Computed values

monoclinic K2MnCrO4 (space group #7); r2SCAN+U; volume 16.3 Å³/atom
tetragonal Mg2MnH7 (space group #113); r²SCAN; volume 7.3 Å³/atom
orthorhombic BaAu2SnS4 (space group #20); r2SCAN+rVV10; volume 25.2 Å³/atom
orthorhombic BiI3 (space group #62); GGA-PBE; volume 55.5 Å³/atom; vs measured: BiI3 (R-3): volume 42.23 Å³/atom (diffraction)
monoclinic ordered Cs1.5Rb0.5CdO2 (space group #4); r²SCAN; volume 23.2 Å³/atom
orthorhombic ordered Rb0.5Li0.5Br (space group #63); r²SCAN; volume 31.6 Å³/atom; vs measured: volume 31.56 Å³/atom (diffraction)
tetragonal CsHgCl3 (space group #123); r2SCAN+rVV10; volume 29.6 Å³/atom; vs measured: CsHgCl3 (P21/c): volume 31.11 Å³/atom (diffraction)
orthorhombic Rb4CO2(C2O4)2 (space group #38); r²SCAN; volume 16.4 Å³/atom
WMoF6 (space group P2/c); r2SCAN+U; volume 14.2 Å³/atom
RbNaO (space group P4/nmm); r²SCAN; volume 17.8 Å³/atom
tetragonal SrScF5 (space group #129); r2SCAN+rVV10; volume 12.8 Å³/atom
rhombohedral Ag2Ba7Sr2Se8 (space group #166); GGA-PBE; volume 35.0 Å³/atom
Li3LaO3 (space group R-3); HSEsol; volume 12.1 Å³/atom
cubic BaLaMgRuO6 (space group #216); r²SCAN; volume 12.6 Å³/atom
orthorhombic Rh3Pt2Ge3 (space group #55); r²SCAN; volume 14.9 Å³/atom
InRh2I7 (space group Fdd2); r2SCAN+rVV10; volume 32.2 Å³/atom
monoclinic SrBeP4O12 (space group #5); HSE; volume 16.4 Å³/atom
La2TiO5 (space group P21/m); r²SCAN; volume 15.4 Å³/atom; vs measured: La2TiO5 (Pnma): volume 15.46 Å³/atom (293 K, diffraction)
Ruddlesden-Popper Sr3Fe2O7; r2SCAN+U; volume 12.4 Å³/atom; vs measured: Sr3Fe2O7 (P4/mmm): volume 12.60 Å³/atom (diffraction)
orthorhombic RbPO2F2 (space group #62); r²SCAN; volume 16.8 Å³/atom; vs measured: volume 17.12 Å³/atom (diffraction)
Ba2GaSi3 (space group Pmm2); r²SCAN; volume 25.8 Å³/atom
CsSnBSe3 (space group Pm); r2SCAN+rVV10; volume 34.4 Å³/atom
FeBrF2 (space group Immm); r2SCAN+U; volume 19.0 Å³/atom
trigonal SrGa2Ge2 (space group #164); r²SCAN; volume 23.2 Å³/atom